How well do first-principles methods describe B2 LuZn?

### Lattice constant a
| source | value | notes |
|---|---|---|
| expt. | 3.491 Å | diffraction |
| r2SCAN meta-GGA | 3.46 Å | calculated |
| GGA-PBEsol | 3.434 Å | calculated |

### Volume
| source | value | notes |
|---|---|---|
| expt. | 21.27 Å³/atom | diffraction |
| LDA+SOC | 19.38 Å³/atom | calculated |
| HSE06 hybrid DFT | 21.61 Å³/atom | calculated |
| r2SCAN meta-GGA | 20.71 Å³/atom | calculated |
| PBEsol+D3(BJ) | 19.31 Å³/atom | calculated |
| optB88-vdW | 20.49 Å³/atom | calculated |
| PET-OMAD-S (machine-learned potential) | 20.1 Å³/atom | calculated |
| GGA-PBEsol | 20.26 Å³/atom | calculated |
| DFT-LDA | 19.28 Å³/atom | calculated |
| PBEsol+SOC | 20.1 Å³/atom | calculated |
| mBEEF | 21.09 Å³/atom | calculated |
| MS0 | 20.52 Å³/atom | calculated |
| HISS | 21.47 Å³/atom | calculated |
| CHGNet 0.3.0 (machine-learned potential) | 21.47 Å³/atom | calculated |
| MACE-MPA-0 (machine-learned potential) | 21.21 Å³/atom | calculated |